## TaMoN2 in P-3m1
r²SCAN results
average volume per atom: 10 Å^3/atom

## CaCl2Cs2I2 in #139
HSE results
average volume per atom: 48 Å^3/atom

## Ni6AlCu in C2/m
GGA-PBEsol results
remark: doubtful: it relaxed to a cell whose proportions differ from the given one's by over 8%
average volume per atom: 11 Å^3/atom

## spinel germanium nitride
GGA-PBEsol results
average volume per atom: 10 Å^3/atom

## Al5Co2Ni2Ru in #38
GGA-PBEsol results
average volume per atom: 12 Å^3/atom

## Ge2PdZr2 in #127
GGA-PBEsol results
average volume per atom: 17 Å^3/atom

## Nb4Ta5 in #69
r²SCAN results
average volume per atom: 18 Å^3/atom

## Ba4As2O in I4mm
GGA-PBEsol results
average volume per atom: 32 Å^3/atom

## NbTe4 (niobium tetratelluride) in #124
AM05 results
average volume per atom: 30 Å^3/atom
measured: volume 28.88 Å³/atom (diffraction)

## Si4Y3Zn2 in #12
PET-OMat-S (machine-learned potential) results
average volume per atom: 19 Å^3/atom

## BiSc4Se3 in #69
r²SCAN results
average volume per atom: 22 Å^3/atom

## ScPS4 in P-1
HSE06+D3 results
average volume per atom: 22 Å^3/atom

## AsAuSe in #29
rev-vdW-DF2 results
average volume per atom: 23 Å^3/atom

## Ga6P5As in P31m
r²SCAN results
average volume per atom: 21 Å^3/atom

## Mo3Nb2Ta in #38
GGA-PBEsol results
average volume per atom: 16 Å^3/atom

## Pd5Pt3Ru in #44
GGA-PBEsol results
remark: doubtful: the cells may be in different spin or electronic states, so their differences needn't come from the stated change
average volume per atom: 15 Å^3/atom

## IrN2Sr2 in #139
r²SCAN results
average volume per atom: 19 Å^3/atom

## Ta4RhSn in I422
optPBE-vdW results
average volume per atom: 19 Å^3/atom

## CGeSi3 in #44
r²SCAN results
average volume per atom: 16 Å^3/atom

## S2SeTeW2 in #8
r2SCAN+D3(BJ) results
average volume per atom: 20 Å^3/atom

## SeTe3Zn4 in #107
r2SCAN+rVV10+SOC results
average volume per atom: 26 Å^3/atom

## CePd2Si2 in #139
GGA-PBEsol results
average volume per atom: 17 Å^3/atom

## CoFeTi3Zn in #139
r²SCAN results
remark: doubtful
average volume per atom: 14 Å^3/atom

## BaCaF4O3W in #9
GGA-PBEsol results
average volume per atom: 15 Å^3/atom